Calculated properties

Within SevenNet-l3i5 (machine-learned potential), YAlGa (space group Cmcm) (remark: without LO-TO splitting) is found to have a highest Γ-point phonon frequency of 265 cm⁻¹.
Within MACE-MPA-0 (machine-learned potential), Nb$_{2}$AlLiO$_{6}$ (space group Pmm2) (remark: without LO-TO splitting) is found to have a highest Γ-point phonon frequency of 885 cm⁻¹.
Within r²SCAN, C15 Pt$_{2}$Na (space group Fd$\bar{3}$m) (remark: without LO-TO splitting) is found to have a highest Γ-point phonon frequency of 238 cm⁻¹.
Within Tersoff (force field), 2H-SiGe (uniaxial ε_[11$\bar{2}$0] = +2.4%, ε$_{⊥}$ = 0) (remark: without LO-TO splitting) is found to have a highest Γ-point phonon frequency of 437 cm⁻¹. In experiments on Si0.5Ge0.5 (diamond-type random alloy, Fd-3m), the highest zone-centre phonon is 490 cm⁻¹ (film, 300 K, Raman scattering).
Within PET-OMat-S (machine-learned potential), Ga$_{2}$Sc$_{2}$YN$_{5}$ (space group R$\bar{3}$m) (remark: without LO-TO splitting) is found to have a highest Γ-point phonon frequency of 639 cm⁻¹.
CoRuNb$_{2}$ (space group P4/mmm) was studied in MACE-MPA-0 (machine-learned potential) (remark: not the ground state; without LO-TO splitting), where its highest Γ-point phonon frequency equals 207 cm⁻¹.
Within PET-MAD-S 1.6 (machine-learned potential), SnPdCdLi (space group F$\bar{4}$3m) (remark: without LO-TO splitting) is found to have a highest Γ-point phonon frequency of 310 cm⁻¹.
Within SevenNet-0 (machine-learned potential), SnBaCO (space group P3m1) (remark: without LO-TO splitting) is found to have a highest Γ-point phonon frequency of 527 cm⁻¹.
HgNdMgNa (space group F$\bar{4}$3m) was studied in SevenNet-l3i5 (machine-learned potential) (remark: not the ground state; without LO-TO splitting), where its highest Γ-point phonon frequency equals 142 cm⁻¹.
TiN (-2% [001] uniaxial strain) was studied in r²SCAN+D3(BJ)-ATM (remark: without LO-TO splitting), where its highest Γ-point phonon frequency equals 592 cm⁻¹.
Within PET-OMAD-S (machine-learned potential), In$_{2}$Sc$_{3}$N$_{5}$ (space group C2/m) (remark: without LO-TO splitting) is found to have a highest Γ-point phonon frequency of 533 cm⁻¹.
Within r²SCAN, NiCd4 (space group I4/mmm) (remark: without LO-TO splitting) is found to have a highest Γ-point phonon frequency of 193 cm⁻¹.
Ruddlesden-Popper PbBa$_{2}$O$_{4}$ (space group I4/mmm) was studied in GGA-PBEsol (remark: without LO-TO splitting), where its highest Γ-point phonon frequency equals 557 cm⁻¹.
NdMg$_{4}$Ca (space group F$\bar{4}$3m) was studied in MACE-MPA-0 (machine-learned potential) (remark: not the ground state; without LO-TO splitting), where its highest Γ-point phonon frequency equals 272 cm⁻¹.
TiNiSi4 (space group P2/c) was studied in MACE-MPA-0 (machine-learned potential) (remark: without LO-TO splitting), where its highest Γ-point phonon frequency equals 403 cm⁻¹.
ZrNb2Mo3Co7 (space group R3m) was studied in SevenNet-l3i5 (machine-learned potential) (remark: without LO-TO splitting), where its highest Γ-point phonon frequency equals 335 cm⁻¹.
Within revPBE, PbCdLi$_{2}$ (space group Fm$\bar{3}$m) (remark: without LO-TO splitting) is found to have a highest Γ-point phonon frequency of 260 cm⁻¹.
Within PET-MAD-S 1.6 (machine-learned potential), Ba$_{3}$S$_{2}$Se (space group P$\bar{6}$m2) (remark: without LO-TO splitting) is found to have a highest Γ-point phonon frequency of 242 cm⁻¹.
Within DFT-LDA, a sheet of GeSe (+0.5% biaxial strain in its plane) (remark: without LO-TO splitting) is found to have a highest Γ-point phonon frequency of 240 cm⁻¹.
InGa3Se3S (space group P3m1) (+2% biaxial strain in the (0001) plane, other dimensions held) was studied in PET-OMat-S+D3(BJ) (machine-learned potential) (remark: without LO-TO splitting), where its highest Γ-point phonon frequency equals 298 cm⁻¹.
NiAs-type NiSb (+2% [0001] uniaxial strain) was studied in r²SCAN (remark: without LO-TO splitting), where its highest Γ-point phonon frequency equals 235 cm⁻¹.
Within GGA-PBE, ZnCdTe$_{2}$ (space group P3m1) (-3% [11$\bar{2}$0] uniaxial strain) (remark: without LO-TO splitting) is found to have a highest Γ-point phonon frequency of 166 cm⁻¹.
SrIr2 (space group Fd-3m) was studied in RPBE (remark: without LO-TO splitting), where its highest Γ-point phonon frequency equals 164 cm⁻¹.
BaSrHgAs2 (space group P3m1) was studied in GGA-PBE (remark: without LO-TO splitting), where its highest Γ-point phonon frequency equals 142 cm⁻¹.